DFT results

DFT (LDA) predicts that Al3Nb4 (P6/mmm) has a volume of 16.1 Å³ per atom.

DFT-r2SCAN gives Mn3NbZn8 (P3m1) (at 5 GPa) a volume of 13.9 Å³ per atom.

MACE-MPA-0 (machine-learned potential) gives AlFeCu2O4 (P-3m1) a volume of 11.0 Å³ per atom.

DFT-r2SCAN gives CrNb2Ti2N5 (R-3m) (R-3m order with 29% unlike pairs) a volume of 9.9 Å³ per atom.

GFN1-xTB (tight binding) predicts that ordered In0.5Al0.5P (P-4m2) (at 2 GPa) has a volume of 23.1 Å³ per atom.

CHGNet 0.3.0+D3(BJ) (machine-learned potential) gives C4H12F4O2S2Sn2 (P-1) a volume of 11.1 Å³ per atom. As measured, C4H12F4O2S2Sn2 (P-1) has a volume of 11.90 Å³/atom (100 K, diffraction).

DFT-HSE06 gives TaZrK2C6 (Fm-3m) a volume of 16.8 Å³ per atom.

rVV10 gives C4H5F3O3 (P-1) (remark: doubtful: two programs disagree under rVV10) a volume of 9.6 Å³ per atom. Experiment gives it a volume of 9.98 Å³/atom (100 K, diffraction).

DFT-r2SCAN gives AuNiCr2 (P4/mmm) (+1.2% uniaxial strain along [110]) a volume of 14.2 Å³ per atom.

DFT-r2SCAN gives TaHf2TiSi4 (Pmmm) (+0.75% uniaxial strain along [100]) a volume of 16.3 Å³ per atom.

DFT-r2SCAN predicts that AlCoPt (Pnma) (remark: doubtful) has a volume of 13.5 Å³ per atom.

DFT-HSE06 gives Al3GaPd4La2 (P-4m2) (-3.6% uniaxial strain along [001]) a volume of 19.6 Å³ per atom.